Computed values

MoSi2-type Ti2Pd [I4/mmm], (001) in-plane biaxial strain of -0.75% by MACE-MPA-0 (machine-learned potential) => energy relative to the unstrained structure 0.821 meV atom⁻¹, half-trace of the in-plane stress tensor (compression negative) -1.082 GPa
WMo2 [I4/mmm] by PET-OMAD-S (machine-learned potential) => heat of formation 0.0 eV/atom
AlBP2 [P3m1] by HSE06 => calculated Eg 1.1 eV
rock salt CaSe [Fm-3m], under 6 GPa by revPBE+D3(BJ) => me* 0.33 m_e
ScInN2 [R3m], at 5 GPa by LDA => directionally averaged hole effective mass (harmonic mean) 0.942 m_e
rock salt LiCl by PBEsol => Poisson's ratio (Hill) 0.224, longitudinal sound velocity vl (polycrystalline) 5.565 km/s, speed of sound (shear waves, polycrystal) 3.318 km/s, Debye temperature ΘD from the average sound velocity 432.1 K [experiment: Poisson's ratio 0.217 (rock salt, 300 K, Hill average of single-crystal constants, ultrasonic pulse), longitudinal speed of sound 5.26 km/s (298 K), transverse speed of sound 3.058 km/s (298 K), Debye temperature 422 K (calorimetric, limit T to 0 K)]
BeCdSSe [P3m1], -3.6% biaxial strain in the (0001) plane, other dimensions held by HSE06@PBE => calculated Eg^dir 1.685 eV
TlI [Cmcm] by revPBE => heat of formation -0.9 eV/atom [experiment: formation enthalpy -123.8 kJ/mol (298 K)]
Ge3Si [P-4m2], +3% axial strain in the [001] direction by PBEsol => G_Hill 52.22 GPa, aggregate Young's modulus Y (VRH) 125.4 GPa, second-order elastic constant C11 152.7 GPa, second-order elastic constant C12 17.30 GPa, second-order elastic constant C13 40.13 GPa, second-order elastic constant C33 128.0 GPa
wurtzite ZnS [P6_3mc], (0001) in-plane biaxial strain of +3% by LDA => mean atomic volume 19 Å³ per atom [experiment: unstrained ZnS (P63mc): volume 19.81 Å³/atom (diffraction)]
cubic Li3Sb, -2.25% axial strain in the [111] direction by PBEsol => mean atomic volume 17 Å³ per atom [experiment: unstrained Li3Sb (Fm-3m): volume 17.75 Å³/atom (diffraction)]
CaMg2N2 [P-3m1] by GW (G0W0@PBE) => calculated Eg^dir 3.180 eV [experiment: band gap 3.25 eV (powder, optical reflectance)]